Simulation summary

Q: What does r2SCAN give for a (001) film of HfPdSi (about 11 Å thick, with Pb for the outermost Si)?
A: The computed energy gap is 0.00 eV.

Q: What does PBEsol give for the (001) surface of SnGeO4 in P-421m (6.1 Å film)?
A: The conduction band minimum below the vacuum level is 6.54 eV.

Task: estimate the vdW-DF-cx result for Ge.
Answer: volume per atom 22.7 Å^3/atom
Measurements on it find a volume of 22.63 Å³/atom (298 K, diffraction).

Task: estimate the PBEsol result for Ga4PbSi in R3m.
Answer: length of lattice vector a 3.923 Å and unit cell dimension c 28.03 Å

Q: What does PBEsol give for cubic NiAg3(111) surface in Pm-3m (6.9 Å film) (remark: doubtful: it includes the strain energy of another functional's geometry)?
A: The surface energy γ is 1.17 J m⁻².

Task: estimate the PBEsol result for Cd2STe in R3m.
Answer: computed energy gap 0.00 eV

Q: What does r2SCAN give for a neutral cadmium-on-zinc antisite (site 2 of 2) in monoclinic MgCdZn4O6 in P2/m (24-atom cell)?
A: The computed widest band gap in the vicinity of the Fermi level is 1.116 eV and the computed energy gap between occupied and unoccupied states is 1.116 eV.

Task: estimate the PET-OMat-S (machine-learned potential) result for orthorhombic Ti2GaAl(110) surface in Pmmm (6.9 Å film).
Answer: surface energy γ 1.52 J m⁻²

Q: What does PBE give for a neutral titanium vacancy in orthorhombic Ba4Ti2PtO10 in Cmce (34-atom cell)?
A: The total spin magnetic moment of the cell is 4 μ_B and the largest atomic spin magnetic moment is 0.616 μ_B.

Task: estimate the PBE result for tetragonal HfVNiSi2(100) surface in I-4m2 (5.6 Å film) (remark: doubtful: it includes the strain energy of another functional's geometry).
Answer: surface energy γ 1.97 J m⁻²

Task: estimate the PBEsol result for alpha-quartz SiO2(0001) surface in P3121 (5.4 Å film).
Answer: conduction band minimum below the vacuum level 4.74 eV
Experiment gives SiO2 (phase not stated) an electron affinity of 0.9 eV.

Q: What does PBEsol give for orthorhombic Ni2Cu3(001) surface in Immm (12.4 Å film)?
A: The work function is 4.81 eV.